Computed values

We ran r²SCAN on Hf4WMn5 (space group P4/mmm, tetragonal) (remark: doubtful) and found that its volume is 15.4 Å³ per atom.
When PuNTe (space group P4/nmm, tetragonal) ((001)-plane biaxial strain: +1%) is calculated with SevenNet-l3i5 (machine-learned potential), the volume is 19.0 Å³ per atom.
When Mn6Al2BC (space group R-3m) is calculated with r²SCAN, the volume is 12.7 Å³ per atom.
When Sn3Zn4SeTe6 (space group C2/m, monoclinic) is calculated with GGA-PBEsol, the volume is 25.5 Å³ per atom.
When Sr3LaTa2Fe2O12 (space group P1, triclinic) (moments aligned ferromagnetically) is calculated with GGA-PBEsol, the volume is 12.5 Å³ per atom.
When Sn2Ge2SSe3 (space group I4/mmm) (at 3 GPa) is calculated with r²SCAN, the volume is 23.0 Å³ per atom.
When HfPt2SSe5 (space group Cm, monoclinic) is calculated with PET-OMAD-S+D3(BJ) (machine-learned potential) (remark: doubtful: it relaxed to a cell whose proportions differ from the given one's by over 8%), the volume is 19.7 Å³ per atom.
We ran MACE-MPA-0+D3(BJ) (machine-learned potential) on CBr2Se4 (space group Pna21, orthorhombic) (1.5 GPa) (remark: doubtful: it relaxed to a cell whose proportions differ from the given one's by over 8%) and found that its volume is 26.3 Å³ per atom. In the lab, CBr2Se4 (Pna21) at ambient pressure shows a volume of 26.82 Å³/atom (diffraction).
We ran HSE06 on Tl3SeO3F3 (space group R3m) and found that its volume is 18.3 Å³ per atom.
When cesium diuranate (Cs2U2O7) (space group C2/m, monoclinic) ((001)-plane biaxial strain: +2.25%) is calculated with vdW-DF2, the volume is 21.8 Å³ per atom.
We ran PET-OMAD-S (machine-learned potential) on β-tellurium trioxide and found that its volume is 12.2 Å³ per atom. When it is measured, the volume is 11.27 Å³/atom (diffraction).
We ran CHGNet 0.3.0 (machine-learned potential) on Cu4ScInAl2S4Se4 (space group C2, monoclinic) ((100)-plane biaxial strain: +2%) and found that its volume is 21.9 Å³ per atom.